According to PBE, a sheet of Al2PbGeI2 has a unit-cell edge length a of 4.070 Å and a vertical distance between the top and bottom atoms of 8.674 Å.
At the r²SCAN level, CdSe$_{2}$Zn(0 1 0) surface in Pmc2$_{1}$, #26 (film thickness 21.6 Å) shows a calculated energy gap of 1.59 eV. When bulk CdSe2Zn (alloy, F-43m) is measured, the band gap is 2.1 eV (experimental value quoted from Adachi's 2009 compilation).
According to PBEsol, Ag$_{2}$BrI(11$\bar{2}$0) surface in R3m, #160 (film thickness 8.9 Å) has a surface energy σ of 0.07 J m-2.
According to PET-OMAD-S (machine-learned potential), w-boron nitride(11$\bar{2}$0) surface (film thickness 5.1 Å) has a surface energy σ of 2.41 J m-2.
At the PBE level, the (11-20) surface of Ga2AlAs2Sb in P3m1 (4.2 Å film) shows a surface energy σ of 0.42 J m-2.
According to PET-MAD-S 1.6 (machine-learned potential), Ge$_{3}$Si$_{4}$Sn in P2$_{1}$/m, #11 has a formation energy of 0.06 eV/atom.
At the PBE level, L11 CoPt shows a calculated energy gap of 0.00 eV. In experiments on CoPt (phase not stated), the band gap is 0 eV (metallic, no gap).
At the LDA level, Al$_{3}$CoRhRu(0 1 0) surface in Amm2, #38 (film thickness 10.3 Å) shows a work function Φ of 5.01 eV.
According to HSE06@PBE, an atomically thin sheet of Ge4SSeTe2 in Pm (2-layer stack) (remark: doubtful) has an electron affinity of 4.07 eV.
At the PBE+D3(BJ) level, zincblende cuprous chloride(1 1 0) surface (film thickness 17.3 Å) (remark: doubtful: the cells may differ in a second way, such as a distortion that only some of them made, so their differences needn't come from the stated change) shows an ionisation energy of 5.37 eV.
At the LDA level, the (110) surface of Ni2MnFe in P4/mmm (7.4 Å film) (remark: doubtful: it includes the strain energy of another functional's geometry) shows a surface energy σ of 2.81 J m-2.
At the PBE level, a neutral Ga-site vacancy (V$_\text{Ga}$) in Ga$_{3}$InN$_{4}$ in P6$_{3}$mc, #186 (32-atom supercell) shows a mean radial displacement of the defect's first coordination shell (positive outward) of 0.232 Å and a largest displacement of a host atom of 0.288 Å.
According to PET-MAD-S 1.6+D3(BJ) (machine-learned potential), an ultrathin sheet of Cu$_{2}$S$_{2}$Se$_{2}$W in Fmm2, #42 (1 ML) has a formation energy of -0.37 eV/atom.
According to PBEsol, WCu in P4/nmm has a unit-cell edge length a of 3.178 Å, a c-axis length of 5.499 Å, a crystal density of 14.80 g/cm3, a ⟨d$_{NN}$⟩ of 2.570 Å and a minimum distance between any two atoms of 2.517 Å.
At the MACE-MPA-0+D3(BJ) (machine-learned potential) level, Al$_{8}$S$_{3}$Se$_{3}$Te$_{2}$ in P3m1, #156 shows a volume of 24.8 A^3/atom.
According to r²SCAN+rVV10, an ultrathin sheet of Al$_{2}$GaInSe$_{3}$Te (remark: doubtful) has an electron affinity of 3.92 eV.